Crystal, Space group, Case, Theory, Cell volume per atom [A^3/atom], observed
Al1 As3 In2, "Cm, monoclinic", "ordered, space group Imm2", MACE-MPA-0 (machine-learned potential), 27.4, -
Co1 O1 S1 Zn1, "P3m1, trigonal", "biaxial ε_∥ = -1.2%, (0001) plane", MACE-MPA-0 (machine-learned potential), 15.7, -
O1 Sm1, "F-43m, cubic", 12 GPa, PBE, 18.0, O1 Sm1 (Fm-3m) at ambient pressure: volume = 15.52 Å³/atom (diffraction)
Cu1 O4 Sn3, "P4mm, tetragonal", "biaxial ε_∥ = -2.4%, (100) plane", PBE+D3(BJ), 16.2, -
MnPtNi2, Pmmm, -, PBE, 12.9, -
Mo2 Se1 Te3, "Imm2, orthorhombic", "biaxial ε_∥ = -1%, (010) plane", rev-vdW-DF2, 24.1, -
Ge2 Hf1 N8 Si3, "Pm, monoclinic", -, MACE-MPA-0 (machine-learned potential), 12.2, -
Mg2 Pd1 Zn1, "P4/mmm, tetragonal", +1% uniaxial deformation along [001], revPBE, 17.5, -